{"formula": "H4PtSr2", "sg": "I4/mmm", "case": "cobalt dopant on a platinum site, 1 in every 5 substituted", "xc": "r²SCAN", "computed widest gap in the density of states around EF [eV]": 0.271, "computed HOMO-LUMO gap [eV]": 0.108}
{"formula": "Sr2HfSnO6", "sg": "P21/c", "case": "Zr substituting for Hf, 1 in 4", "xc": "HSE", "computed widest gap in the density of states around EF [eV]": 6.006, "computed HOMO-LUMO gap [eV]": 6.006}
{"formula": "Ba3Hf2MnO9", "sg": "P-3m1", "case": "neutral hydrogen interstitial defect, cell size N_atoms = 30", "xc": "r2SCAN+rVV10", "remark": "doubtful", "computed widest gap in the density of states around EF [eV]": 1.294}
{"formula": "Lu2O7TaY", "sg": "Cmcm", "xc": "HSE", "computed widest gap in the density of states around EF [eV]": 5.016, "computed HOMO-LUMO gap [eV]": 5.016}
{"formula": "AuBr3Cs4", "sg": "Cmmm", "case": "neutral native cesium interstitial, cell size N_atoms = 32", "xc": "HSE", "computed widest gap in the density of states around EF [eV]": 3.352, "computed HOMO-LUMO gap [eV]": 0.252, "net spin magnetisation per cell [μ_B]": 1, "maximum local spin moment [μ_B]": 0.050}
{"formula": "Hf2S3Se5Zr2", "sg": "P1", "xc": "HSE06+D3(BJ)", "computed widest gap in the density of states around EF [eV]": 0.984, "computed HOMO-LUMO gap [eV]": 0.984}
{"formula": "Br2FGeRb", "sg": "P2_1/m", "case": "neutral missing fluorine atom, cell size N_atoms = 40", "xc": "GGA-PBEsol", "remark": "doubtful", "computed widest gap in the density of states around EF [eV]": 1.908}
{"formula": "Cd2Zn2S3Se", "sg": "R3m", "xc": "r2SCAN+rVV10", "computed widest gap in the density of states around EF [eV]": 1.600, "computed HOMO-LUMO gap [eV]": 1.600}
{"formula": "Ag3NbS2Se2", "sg": "Cmm2", "xc": "HSE", "computed widest gap in the density of states around EF [eV]": 2.332, "computed HOMO-LUMO gap [eV]": 2.332}
{"formula": "palladium dichloride", "case": "neutral missing palladium atom in a sheet, cell size N_atoms = 36", "xc": "HISS", "remark": "doubtful: a hybrid seldom loses a moment, so this one has probably kept a false state from its start", "computed widest gap in the density of states around EF [eV]": 2.458, "computed HOMO-LUMO gap [eV]": 2.458, "net spin magnetisation per cell [μ_B]": 0.000, "maximum local spin moment [μ_B]": 0.566}
{"formula": "tetragonal germanium oxide", "xc": "mTASK", "computed widest gap in the density of states around EF [eV]": 3.547, "computed HOMO-LUMO gap [eV]": 3.547, "measured": "band gap 4.6 eV (rutile, single crystal, spectroscopic ellipsometry)"}
{"formula": "AsGa5In2P6", "sg": "P1", "xc": "GGA-PBEsol", "computed widest gap in the density of states around EF [eV]": 0.964, "computed HOMO-LUMO gap [eV]": 0.964}
{"formula": "Li3HTeO4", "sg": "P21/m", "case": "neutral Te vacancy, 36-atom cell", "xc": "GW (G0W0@r2SCAN)", "computed widest gap in the density of states around EF [eV]": 4.503, "computed HOMO-LUMO gap [eV]": 4.503}
{"formula": "F3KOTe", "sg": "P2_1", "case": "neutral missing fluorine atom (site 1 of 3), cell size N_atoms = 24", "xc": "mBEEF", "computed widest gap in the density of states around EF [eV]": 2.757, "computed HOMO-LUMO gap [eV]": 1.310}
{"formula": "chalcopyrite silver indium ditelluride", "case": "beryllium dopant on an indium site, 1 in every 8 substituted", "xc": "SOGGA", "computed widest gap in the density of states around EF [eV]": 0.309, "computed HOMO-LUMO gap [eV]": 0.000, "measured": "undoped AgInTe2 (I-42d): band gap 0.96 eV"}
{"formula": "FLaO4Te", "sg": "C2/m", "case": "neutral missing tellurium atom, cell size N_atoms = 28", "xc": "PBE0", "computed widest gap in the density of states around EF [eV]": 3.427, "computed HOMO-LUMO gap [eV]": 3.427, "net spin magnetisation per cell [μ_B]": 2, "maximum local spin moment [μ_B]": 0.672}
{"formula": "AlPtTa", "sg": "F-43m", "case": "neutral aluminum on the platinum site, cell size N_atoms = 24", "xc": "M08-HX", "computed widest gap in the density of states around EF [eV]": 1.354, "computed HOMO-LUMO gap [eV]": 0.000}
{"formula": "F5GaSr", "sg": "C2/c", "case": "oxygen dopant on a fluorine site (site 3 of 3), 1 in every 20 substituted", "xc": "DD-RSH-CAM", "remark": "doubtful", "computed widest gap in the density of states around EF [eV]": 9.456}
{"formula": "MgTa2S4", "sg": "Imm2", "case": "Sb substituting for S (4-fold site), 1 in 20", "xc": "HSE", "computed widest gap in the density of states around EF [eV]": 0.318, "computed HOMO-LUMO gap [eV]": 0.000}
{"formula": "As2Ga4PSb", "sg": "P-42m", "xc": "DD-r2SCANH", "computed widest gap in the density of states around EF [eV]": 0.906, "computed HOMO-LUMO gap [eV]": 0.906}
{"formula": "Cd7Se2Te5", "sg": "R3m", "case": "Hg substituting for Cd (site 4 of 7), 1 in 21", "xc": "HISS", "computed widest gap in the density of states around EF [eV]": 1.280, "computed HOMO-LUMO gap [eV]": 1.280, "measured": "Cd7Se2Te5 (alloy, F-43m): band gap 1.39 eV (film, 295 K, band-edge)"}
{"formula": "S4Tl4Zr", "sg": "C2/m", "case": "oxygen dopant on a sulfur site (2-fold site), 1 in every 12 substituted", "xc": "HSE", "computed widest gap in the density of states around EF [eV]": 1.756, "computed HOMO-LUMO gap [eV]": 1.756}
{"formula": "GaO3Sc", "sg": "C2/c", "xc": "GGA-PBEsol", "computed widest gap in the density of states around EF [eV]": 3.459, "computed HOMO-LUMO gap [eV]": 3.459}
{"formula": "CdO3SnZn", "sg": "P2_1/m", "xc": "DFT-LDA", "computed widest gap in the density of states around EF [eV]": 0.539, "computed HOMO-LUMO gap [eV]": 0.539}